Q: What does DFT (r2SCAN) give for an atomically thin sheet of CrSBr (uniaxial strain of -2.4% in the sheet plane, transverse to the shortest primitive vector)?
A: The largest spin moment on one atom is 3.054 μB, the energy relative to the unstrained cell is 6.239 meV/atom and the uniaxial stress, positive in tension is -3.025 N/m.

Task: estimate the PBE+U result for EuMnGaAl₂ (space group Pnma).
Answer: largest spin moment on one atom 6.740 μB

Q: What does PBE+U give for InVSi2O6 (space group C2/c)?
A: The largest spin moment on one atom is 1.930 μB.

Q: What does DFT-PBE give for FeNiP (space group Pm) (-2% biaxial strain in the (010) plane)?
A: The largest spin moment on one atom is 1.935 μB and the mean in-plane stress, positive in tension is -7.205 GPa.

Q: What does DFT-PBE give for CaMnO₂ (space group C2/m)?
A: The largest spin moment on one atom is 4.419 μB.

Task: estimate the DFT (r2SCAN) result for MnVO₃ (space group R3̄) (external pressure of 3 GPa).
Answer: largest spin moment on one atom 4.281 μB

Measurements on Co3P2O8 (P21/c) find an ordered moment of 3.49 μB (single crystal, for Co, 4.2 K, single-crystal neutron diffraction).
Q: What does PBE+U give for farringtonite-type Co₃P₂O₈?
A: The largest spin moment on one atom is 2.780 μB.

Q: What does DFT (r2SCAN) give for Cu₃CrF₆ (space group I4/mmm)?
A: The largest spin moment on one atom is 2.960 μB.